DFT results

When CsScO2 in No. 194 is calculated with LDA, the C13 is 44.51 GPa, the C33 is 220.1 GPa, the C44 is 34.05 GPa, the isotropic Poisson ratio (VRH) is 0.278, the vL (polycrystal) is 5.834 km/s and the aggregate shear-wave velocity VS is 3.236 km/s.
We ran MS2 on BaCu2B2 in No. 139 (remark: doubtful: it includes the strain energy of another functional's geometry) and found that its ΔEf is 0.3 eV atom⁻¹.
In the lab, unstrained SiC (3C, F-43m) shows a smallest direct gap of 6.0 eV (298 K). When SiC in P3m1 (+1.5% biaxial strain in the (11-20) plane) is calculated with BEEF-vdW, the calculated smallest direct gap is 2.977 eV.
When Mo2TiSi3 in No. 38 ([010] axis strained uniaxially by +1.5%) is calculated with MACE-MPA-0 (machine-learned potential), the lowest q = 0 optical phonon frequency ν_opt (minus sign if imaginary) is 102.7 cm^-1.
When CdIn2SiAsP3 in Cm is calculated with optB88-vdW (remark: doubtful: it includes the strain energy of another functional's geometry), the enthalpy of mixing ΔH_mix from the I-42m end members CdIn2SiAs4 and CdIn2SiP4 is 3.764 meV atom⁻¹.
We ran PET-OMat-S (machine-learned potential) on MgBeZn4S6 in No. 156 and found that its lowest q = 0 optical phonon frequency ν_opt (minus sign if imaginary) is 41.99 cm^-1, its average lattice thermal conductivity at 300 K is 9.957 W m⁻¹ K⁻¹, its basal-plane (⊥ c) lattice thermal conductivity at T = 300 K is 10.58 W m⁻¹ K⁻¹, its c-axis phonon thermal conductivity κph at T = 300 K is 8.719 W m⁻¹ K⁻¹ and its average lattice thermal conductivity of the isotopically pure crystal at 300 K is 10.40 W m⁻¹ K⁻¹.
When Sr2IrAgC in P4/mmm is calculated with PBEsol, the compression modulus is 71 GPa.
We ran HSE06 on Sc4As3Te in Cmmm and found that its mean atomic volume is 21 Å³/atom.
When CuGeP2 in No. 122 is calculated with HSE06, the calculated band gap is 0.0 eV.
We ran r2SCAN on Zr2Co2Ag in No. 71 (in the Zr2Co2Cu lattice) (remark: without LO-TO splitting) and found that its top zone-centre optical mode is 327 cm^-1.
We ran PBEsol on ordered LaCl1.5I1.5 in No. 174 and found that its harmonic average of the effective mass of holes over crystal directions is 0.743 mₑ, its GH is 16.79 GPa, its Young's modulus (Voigt–Reuss–Hill average) is 42.85 GPa, its C11 is 47.06 GPa and its C12 is 15.67 GPa.
We ran mTASK on Fe2InB2 in No. 65 and found that its magnetic moment per atom is 0.0 Bohr magnetons per atom.
We ran PBEsol on Mg4Cu4SnSb3 in No. 215 and found that its mean atomic volume is 19 Å³/atom.
When B2AsSb in No. 160 ((0001) in-plane biaxial strain of +1.6%) is calculated with PBEsol on HSE06 bands + spin-orbit coupling (remark: doubtful), the one-third of the trace of the hole mobility tensor at 300 K is 3161 cm²/Vs and the p-type carrier mobility at 300 K, perpendicular to the plane of applied strain is 1348 cm²/Vs.
We ran HSE06 on CdSnSiO5 in No. 15 and found that its calculated smallest direct gap is 4.265 eV.
We ran PBEsol on ReCu4In in No. 216 and found that its calculated band gap is 0.0 eV.
When Sc2InYN4 in No. 8 is calculated with mBEEF, the harmonic average of the effective mass of holes over crystal directions is 0.691 mₑ.
When Mg2Hg4TeSSe4 in No. 12 is calculated with PBEsol, the ΔEf is -0.4 eV atom⁻¹.
When Ge2N2O in No. 139 is calculated with PBEsol, the ΔEf is -0.4 eV atom⁻¹.
We ran r2SCAN on Hf2PdSi2 in No. 71 and found that its mean atomic volume is 16 Å³/atom.
Experiment gives unstrained MgSiO3 (enstatite, Pbca) a band gap of 8.8 eV (300 K, normal-incidence specular reflectance). When magnesium metasilicate in No. 12 ((001) in-plane biaxial strain of +1.6%) is calculated with vdW-DF3-opt1, the calculated smallest direct gap is 4.751 eV.
When cobalt(III) phosphate in No. 12 is calculated with r²SCAN+rVV10, the mean atomic volume is 9 Å³/atom.
We ran PET-OMat-S+D3(BJ) (machine-learned potential) on AuAlTe2 in No. 166 and found that its ΔEf is -0.1 eV atom⁻¹.
We ran AM05 on Ni2PtAg3Bi6 in No. 148 ((0001) in-plane biaxial strain of +1%) and found that its D(E) averaged from about 0.4 eV below to about 0.4 eV above EF is 0.419 states/eV per atom.
When NaH3N3C3O3Cl in No. 160 is calculated with PBEsol (remark: without LO-TO splitting), the top zone-centre optical mode is 3120 cm^-1.
We ran HSEsol on Sc6Si2GeSe3 in No. 12 and found that its D(E) averaged from about 0.4 eV below to about 0.4 eV above EF is 0.170 states/eV per atom and its enthalpy of mixing ΔH_mix from the R-3m end members Sc2GeSe and Sc2SiSe is 0.064 meV atom⁻¹.
We ran HSE06 on Hf3As4 in No. 220 and found that its mean atomic volume is 19 Å³/atom.
When V6In2N in No. 225 is calculated with HSE06, the lowest q = 0 optical phonon frequency ν_opt (minus sign if imaginary) is 120.1 cm^-1.
Experiment gives CrPt3 (Pm-3m) a saturation moment per atom of 0.63 μB (spontaneous magnetization). When L12 CrPt3 in No. 221 is calculated with LAK, the magnetic moment per atom is 0.8 Bohr magnetons per atom.
We ran PET-OMat-S (machine-learned potential) on LuAu2GaS4 in No. 82 and found that its mean atomic volume is 24 Å³/atom.
We ran r²SCAN+SOC on La3Y3MgIn2Al3 in Imm2 and found that its mean atomic volume is 27 Å³/atom.
We ran optB88-vdW on Zr2Ir2BiSb in No. 115 and found that its average electron effective mass is 0.12 mₑ.